We ran r2SCAN meta-GGA on Si₅CSn₄ (R3m) (-1% biaxial strain in the (11-20) plane) and found that its electronic density of states near the Fermi level (within about 0.2 eV) is 0.059 states/eV per atom, its elastic strain energy is 2.551 meV atom⁻¹ and its avg. in-plane stress (+ = tension) is -1.691 GPa.
We ran r²SCAN+rVV10 on Ti₂Ta (Fd-3m) and found that its electronic density of states near the Fermi level (within about 0.2 eV) is 1.366 states/eV per atom, its spin polarization near EF is -12.86 % and its maximum spin magnetic moment on a single atom is 0.699 Bohr magnetons.
We ran r²SCAN+rVV10 on CoMoWTi (Imm2) (on the lattice of TiNbMoCo) and found that its electronic density of states near the Fermi level (within about 0.2 eV) is 0.720 states/eV per atom, its ⟨vF⟩ is 3.947 10⁵ m/s, its spin polarization near EF is 22.92 % and its maximum spin magnetic moment on a single atom is 1.647 Bohr magnetons.
We ran GGA-PBEsol on RhIrBaO₆ (P312) (remark: doubtful: the average over energy may be far from the value at the Fermi level itself, and can even change the other way) and found that its electronic density of states near the Fermi level (within about 0.2 eV) is 0.685 states/eV per atom.
When TiWO5 (Amm2) (-3% biaxial strain in the (010) plane, other dimensions held) is calculated with GGA-PBEsol, the electronic density of states near the Fermi level (within about 0.2 eV) is 0.095 states/eV per atom, the elastic strain energy is 41.79 meV atom⁻¹ and the avg. in-plane stress (+ = tension) is -17.65 GPa.
We ran mBEEF on Ga₃P₂As (Immm) and found that its electronic density of states near the Fermi level (within about 0.2 eV) is 0.496 states/eV per atom.
We ran DFT-LDA on Nb₃TiCN₃ (P3m1) and found that its electronic density of states near the Fermi level (within about 0.2 eV) is 0.441 states/eV per atom.
We ran r2SCAN meta-GGA on WCu₂MgN₄ (I-42m) (-3% uniaxial strain along [100]) and found that its electronic density of states near the Fermi level (within about 0.2 eV) is 0.610 states/eV per atom, its elastic strain energy is 2.615 meV atom⁻¹ and its uniaxial stress σ (positive in tension) is -2.268 GPa.
When Ni₇Mn (Fm-3m) (at 8 GPa) is calculated with DFT-LDA, the electronic density of states near the Fermi level (within about 0.2 eV) is 1.496 states/eV per atom, the spin polarization near EF is -35.79 % and the maximum spin magnetic moment on a single atom is 2.720 Bohr magnetons.
We ran HISS on Pt₃Rh (Pm-3m) (-1.2% biaxial strain in the (001) plane) and found that its electronic density of states near the Fermi level (within about 0.2 eV) is 1.204 states/eV per atom, its ⟨vF⟩ is 4.100 10⁵ m/s, its elastic strain energy is 3.524 meV atom⁻¹ and its avg. in-plane stress (+ = tension) is -3.717 GPa.
When Al₄Cu₂AgIr (P3m1) (+1.6% uniaxial strain along [0001]) is calculated with rSCAN, the electronic density of states near the Fermi level (within about 0.2 eV) is 0.222 states/eV per atom.
We ran MVS on Fe3CoN4 (P-43m) and found that its electronic density of states near the Fermi level (within about 0.2 eV) is 0.580 states/eV per atom.
We ran OFR2 on GaTa₂Se₂ (R-3m) (+0.75% biaxial strain in the (0001) plane) and found that its electronic density of states near the Fermi level (within about 0.2 eV) is 0.449 states/eV per atom.
When YRh2P2 (P4/nmm) is calculated with PBEsol+SOC, the electronic density of states near the Fermi level (within about 0.2 eV) is 0.504 states/eV per atom.
In experiments on Ni (Fm-3m), the ordered moment is 0.6 μB (for Ni, reduced to saturation at 0 K). When Ni is calculated with PBEsol+SOC, the electronic density of states near the Fermi level (within about 0.2 eV) is 1.673 states/eV per atom, the maximum spin magnetic moment on a single atom is 0.601 Bohr magnetons and the maximum absolute site-resolved orbital moment m_orb is 0.045 Bohr magnetons.
When RhTa₅ (Cmmm) (+3% uniaxial strain along [100]) is calculated with BEEF-vdW (remark: doubtful: the average over energy may be far from the value at the Fermi level itself, and can even change the other way), the electronic density of states near the Fermi level (within about 0.2 eV) is 0.756 states/eV per atom.
When CoTe₅ (Cmmm) is calculated with DFT-LDA (remark: doubtful), the electronic density of states near the Fermi level (within about 0.2 eV) is 0.408 states/eV per atom.
We ran HSE06 hybrid DFT on ordered SrSn₀.₇₅Si₀.₂₅ (Pmm2) and found that its electronic density of states near the Fermi level (within about 0.2 eV) is 0.283 states/eV per atom.
When BiZnPd₅ (P4/mmm) is calculated with DFT-LDA, the electronic density of states near the Fermi level (within about 0.2 eV) is 0.543 states/eV per atom.
When Ba2IrRhSb2F2 (P-4m2) is calculated with vdW-DF-cx, the electronic density of states near the Fermi level (within about 0.2 eV) is 0.537 states/eV per atom.
When Cu₂CaSrO₄ (I4/mmm) is calculated with r²SCAN+D3(BJ), the electronic density of states near the Fermi level (within about 0.2 eV) is 0.183 states/eV per atom.
When Sn₂InAg₆ (C2/m) is calculated with rMS-RPBEl, the electronic density of states near the Fermi level (within about 0.2 eV) is 0.338 states/eV per atom.
We ran BEEF-vdW on full-Heusler GaCo₂Fe and found that its electronic density of states near the Fermi level (within about 0.2 eV) is 0.285 states/eV per atom, its ⟨vF⟩ is 5.990 10⁵ m/s, its spin polarization near EF is 49.98 % and its maximum spin magnetic moment on a single atom is 2.775 Bohr magnetons.
We ran AM05 on ZrHfSc₆O₂ (Cm) and found that its electronic density of states near the Fermi level (within about 0.2 eV) is 1.152 states/eV per atom.
We ran SCAN on Ti5RuFe4 (P4/mmm) (+2.4% uniaxial strain along [110]) and found that its electronic density of states near the Fermi level (within about 0.2 eV) is 0.191 states/eV per atom.
When rhombohedral perovskite CuLaO₃ (-0.5% biaxial strain in the (0001) plane) is calculated with TASK, the electronic density of states near the Fermi level (within about 0.2 eV) is 0.243 states/eV per atom.
When CdRh₇ (Fm-3m) is calculated with N12, the electronic density of states near the Fermi level (within about 0.2 eV) is 1.278 states/eV per atom, the G_VRH is 118.2 GPa, the E_VRH is 303.7 GPa, the elastic stiffness coefficient c11 is 344.4 GPa, the elastic stiffness coefficient c12 is 181.6 GPa and the elastic stiffness coefficient c44 is 151.7 GPa.
When Hf2Ti2Al3 (P6/mmm) (+3% uniaxial strain along [1-100]) is calculated with WC, the electronic density of states near the Fermi level (within about 0.2 eV) is 0.516 states/eV per atom.
We ran BLYP on MgPdLa₂Sb₂O₂ (P-4m2) and found that its electronic density of states near the Fermi level (within about 0.2 eV) is 0.335 states/eV per atom.
We ran r2SCAN meta-GGA on Co2Ni2Cu3 (Imm2) and found that its electronic density of states near the Fermi level (within about 0.2 eV) is 0.757 states/eV per atom, its spin polarization near EF is -60.27 % and its maximum spin magnetic moment on a single atom is 1.925 Bohr magnetons.
We ran r2SCAN meta-GGA on TaY₂As₃O (Immm) and found that its electronic density of states near the Fermi level (within about 0.2 eV) is 0.100 states/eV per atom.
We ran GGA-PBEsol on Sn₂Li₂La₃ (Immm) (-2.4% biaxial strain in the (001) plane) and found that its electronic density of states near the Fermi level (within about 0.2 eV) is 1.023 states/eV per atom, its elastic strain energy is 5.909 meV atom⁻¹ and its avg. in-plane stress (+ = tension) is -1.401 GPa.